Computed values

| formula | space group | system | method | result | experiment |
|---|---|---|---|---|---|
| Ca3GeO | Imma | +2.25% biaxial strain in the (001) plane, other dimensions held | DFT-r2SCAN | theoretical smallest direct gap 0.407 eV | Ca3GeO (Imma): optical gap = 0.8 eV (from a Tauc plot for a direct gap, at room temperature, by diffuse reflectance, on a pressed powder) |
| LiInSSe | I2_12_12_1 | under uniaxial strain of +3% in the [100] direction | DFT-HSE06 | theoretical smallest direct gap 2.875 eV | - |
| silver aluminum selenide (AgAlSe2) | P3m1 | -1% biaxial strain parallel to (0001) | DFT-HSE06 | theoretical smallest direct gap 1.958 eV | unstrained AgAlSe2 (chalcopyrite, I-42d): band gap = 2.55 eV |
| Cs2TeBr4I2 | C2/m | - | HSEsol | theoretical smallest direct gap 2.510 eV | - |
| K2TaSBr5 | I4mm | - | r2SCAN+rVV10 | theoretical smallest direct gap 1.860 eV | - |
| cesium silver chloride (Cs2AgCl) | R3m | - | B3PW91 | theoretical smallest direct gap 2.822 eV | - |
| gamma-CuBr | F-43m | pressurized to 1.5 GPa | DD-r2SCANH | theoretical smallest direct gap 1.849 eV | CuBr (cubic, F-43m) at ambient pressure: band gap = 2.94 eV (300 K, direct) |
| Li2BaAsP | I4mm | - | optB86b-vdW | theoretical smallest direct gap 0.451 eV | - |
| orthorhombic MgSiN2 | Pna2_1 | +0.75% biaxial strain parallel to (100) | HISS | theoretical smallest direct gap 6.836 eV | MgSiN2 (Pna21): smallest direct gap = 6.35 eV (film, optical transmittance) |
| InGaAl2N4 | R-3m | at 5 GPa | DFT-HSE06 | theoretical smallest direct gap 3.982 eV | - |
| Be2Sn2P3As | C2 | - | PBEsol+D3(BJ) | theoretical smallest direct gap 0.894 eV | - |
| hafnium sulfide (HfS2) | R-3m | under uniaxial strain of -0.5% in the [0001] direction | HSE06+D3 | theoretical smallest direct gap 2.950 eV; energy relative to the unstrained cell -0.030 meV/atom; uniaxial stress, positive in tension -0.129 GPa | - |
| Cs2KRhH6 | Fm-3m | - | DD-RSH-CAM | theoretical smallest direct gap 5.702 eV | - |
| GeSi7C8 | R3m | - | DFT-PBEsol | theoretical smallest direct gap 2.893 eV | - |
| strontium gallium tantalum oxide (SrGaTaO5) | C2/c | - | DFT (LDA) | theoretical smallest direct gap 3.509 eV | - |
| gallium aluminum nitride (GaAl3N4) | P3m1 | under uniaxial strain of +0.75% in the [0001] direction | DSH | theoretical smallest direct gap 5.283 eV | Al0.75Ga0.25N (alloy, wurtzite, P63mc): band gap = 5.25 eV (film, 300 K, deep-UV photoluminescence) |